First-principles data

Task: estimate the r2SCAN+U result for Ba3 O9 Ta2 Ti1 in P-1, #2 (remark: has imaginary modes; without LO-TO splitting).
Answer: highest optical phonon frequency at Γ 755 1/cm

Task: estimate the r²SCAN result for Al3 Fe4 Si1 in P4/mmm, #123 (remark: without LO-TO splitting).
Answer: highest optical phonon frequency at Γ 399 1/cm

Task: estimate the r²SCAN result for Ga1 Nb1 O6 Sr2 in I4/m, #87 (remark: without LO-TO splitting).
Answer: highest optical phonon frequency at Γ 834 1/cm

Task: estimate the r2SCAN+rVV10 result for niobium tetratelluride in P4/mcc, #124 (remark: has imaginary modes; without LO-TO splitting).
Answer: highest optical phonon frequency at Γ 223 1/cm

Task: estimate the r2SCAN+rVV10 result for As4 Ba3 In2 in C2/c, #15 (remark: without LO-TO splitting).
Answer: highest optical phonon frequency at Γ 212 1/cm

Q: What does r²SCAN give for Nb2Co2AlSb in I-42d (remark: without LO-TO splitting)?
A: The highest optical phonon frequency at Γ is 358 1/cm.

Q: What does r2SCAN+U give for Ag1 Co1 O4 P1 in P-1, #2 (remark: without LO-TO splitting)?
A: The highest optical phonon frequency at Γ is 1125 1/cm.

Q: What does r²SCAN give for Ca1 O6 Ru2 in P-31m, #162 (remark: without LO-TO splitting)?
A: The highest optical phonon frequency at Γ is 651 1/cm.

Q: What does r²SCAN give for NaBiO2 in C2/c (remark: without LO-TO splitting)?
A: The highest optical phonon frequency at Γ is 494 1/cm.

As measured, BaCO3 (Pnma) has a highest zone-centre phonon of 1520 cm⁻¹ (unpolarised Raman).
Q: What does r²SCAN give for barium carbonate in Pmmn, #59 (remark: without LO-TO splitting)?
A: The highest optical phonon frequency at Γ is 1449 1/cm.

Q: What does r2SCAN+rVV10 give for Mn1 Sb4 Se7 in C2/m, #12 (remark: has imaginary modes; without LO-TO splitting)?
A: The highest optical phonon frequency at Γ is 227 1/cm.

Q: What does r2SCAN+rVV10 give for Ba5CrN5 in C2/m (remark: without LO-TO splitting)?
A: The highest optical phonon frequency at Γ is 844 1/cm.

Q: What does r²SCAN give for Ca1 O6 Ru1 Sr1 Y1 in Pc, #7 (remark: without LO-TO splitting)?
A: The highest optical phonon frequency at Γ is 746 1/cm.

Task: estimate the r2SCAN+rVV10 result for lithium ammonium monofluorophosphate in P21/c, #14 (remark: without LO-TO splitting).
Answer: highest optical phonon frequency at Γ 3372 1/cm

Task: estimate the r²SCAN result for F5 Pd1 Pt1 in C2/c, #15 (remark: has imaginary modes; without LO-TO splitting).
Answer: highest optical phonon frequency at Γ 557 1/cm

Q: What does r²SCAN give for B2 Ca1 O6 Sr2 in C2/m, #12 (remark: without LO-TO splitting)?
A: The highest optical phonon frequency at Γ is 1265 1/cm.